Relaxed structures from a DFT study of GaN (P63mc) with B on 1.39% of the Ga sites (6.1×10²⁰ cm⁻³); periodic array of neutral dopants, at the undoped r2SCAN lattice

They can include metastable forms, forms that only their symmetry keeps from distorting, and reference structures, such as a clean host or a free molecule. Many lattices were held, and may come from another functional.

A doped cell (1 B, 71 Ga and 72 N atoms), relaxed in r2SCAN on the undoped crystal's lattice:
144
Lattice="0 11.0292 0 -9.5516 5.5146 0 0 0 15.5533" pbc="T T T"
Ga -3.173 1.835 0.019
Ga -7.962 4.606 0.019
Ga -4.776 4.596 0.001
Ga -1.584 4.588 0.019
Ga -6.378 7.349 0.019
Ga -3.184 7.353 0.009
Ga 0 7.353 0.001
Ga -7.968 10.103 0.019
Ga -4.776 10.11 0.001
Ga -1.59 10.121 0.019
Ga -6.368 12.867 0.009
N 0 1.838 1.92
N -3.16 1.831 1.982
N -7.966 4.62 1.982
N -4.777 4.596 1.958
N -1.574 4.578 1.982
N -6.392 7.346 1.982
N -3.184 7.353 1.969
N 0 7.351 1.958
N -7.978 10.093 1.982
N -4.774 10.111 1.958
N -1.586 10.135 1.982
N -6.368 12.867 1.969
Ga -6.376 3.685 2.601
Ga -3.187 3.678 2.598
Ga -4.788 6.436 2.601
Ga -1.588 6.422 2.601
Ga -6.365 9.193 2.598
Ga -3.176 9.2 2.601
Ga 0 9.187 2.598
Ga -7.963 11.937 2.601
Ga -4.764 11.951 2.601
Ga -1.544 0.947 2.651
Ga 0 3.621 2.651
Ga -8.008 6.462 2.651
N -3.196 3.684 4.547
N -6.355 9.198 4.547
N 0 9.177 4.547
N -1.36 1.053 4.638
N 0 3.408 4.638
N -6.404 3.707 4.555
N -1.584 6.387 4.555
N -4.821 6.45 4.555
N -8.192 6.568 4.638
N -3.147 9.222 4.555
N -7.968 11.901 4.555
N -4.731 11.965 4.555
B 0 1.838 5.191
Ga -3.11 1.855 5.188
Ga -1.57 4.523 5.188
Ga -4.789 4.603 5.188
Ga -8.011 4.651 5.188
Ga 0 7.338 5.188
Ga -6.442 7.37 5.188
Ga -3.184 7.353 5.182
Ga -7.982 10.038 5.188
Ga -4.763 10.118 5.188
Ga -1.54 10.166 5.188
Ga -6.368 12.867 5.182
N 0 1.838 6.861
N -3.179 1.843 7.134
N -4.78 4.598 7.138
N -1.594 4.588 7.134
N 0 7.348 7.138
N -6.373 7.358 7.134
N -3.184 7.353 7.134
N -7.958 10.103 7.134
N -4.771 10.113 7.138
N -1.585 10.112 7.134
N -6.368 12.867 7.134
N -7.967 15.627 7.134
Ga -1.558 0.939 7.706
Ga 0 3.638 7.706
Ga -7.993 6.453 7.706
Ga -6.375 3.68 7.77
Ga -3.189 3.68 7.774
Ga -4.783 6.438 7.77
Ga -1.592 6.426 7.77
Ga -6.362 9.194 7.774
Ga -3.177 9.195 7.77
Ga 0 9.185 7.774
Ga -7.96 11.941 7.77
Ga -4.769 11.952 7.77
N -1.576 0.928 9.679
N -6.37 3.678 9.726
N -3.187 3.678 9.725
N 0 3.658 9.679
N -7.976 6.443 9.679
N -4.778 6.435 9.726
N -1.592 6.431 9.726
N -6.364 9.193 9.725
N -3.182 9.193 9.726
N 0 9.187 9.725
N -7.96 11.946 9.726
N -4.773 11.95 9.726
Ga -3.174 1.837 10.35
Ga -7.963 4.605 10.35
Ga -1.586 4.588 10.35
Ga -6.378 7.352 10.35
Ga -7.966 10.102 10.35
Ga -1.588 10.119 10.35
Ga 0 1.838 10.36
Ga -4.778 4.597 10.369
Ga -3.184 7.353 10.367
Ga 0 7.35 10.369
Ga -4.774 10.111 10.369
Ga -6.368 12.867 10.367
N -3.18 1.837 12.31
N 0 1.838 12.313
N -7.961 4.599 12.31
N -4.776 4.595 12.327
N -1.589 4.593 12.31
N -6.371 7.352 12.31
N -3.184 7.353 12.325
N 0 7.353 12.327
N -7.962 10.107 12.31
N -4.776 10.11 12.327
N -1.591 10.114 12.31
N -6.368 12.867 12.325
Ga -6.373 3.678 12.963
Ga -3.18 3.674 12.961
Ga 0 3.678 12.956
Ga -7.959 6.433 12.956
Ga -4.78 6.437 12.963
Ga -1.593 6.429 12.963
Ga -6.372 9.189 12.961
Ga -3.179 9.193 12.963
Ga 0 9.196 12.961
Ga -7.959 11.943 12.963
Ga -1.593 11.948 12.956
Ga -4.772 11.952 12.963
N -1.592 0.919 14.908
N -3.179 3.674 14.923
N 0 3.677 14.908
N -7.959 6.434 14.908
N -4.781 6.438 14.923
N -1.593 6.427 14.923
N -6.372 9.188 14.923
N -3.177 9.193 14.923
N 0 9.196 14.923
N -7.958 11.942 14.923
N -4.771 11.953 14.923
N -6.374 14.708 14.923
Ga 0 1.838 15.539
